Computed values

At the r2SCAN+SOC level, WO₃ (#191) shows a V/N of 10.6 Å³/atom. In experiments on WO3 (P21/c), the volume is 13.24 Å³/atom (diffraction).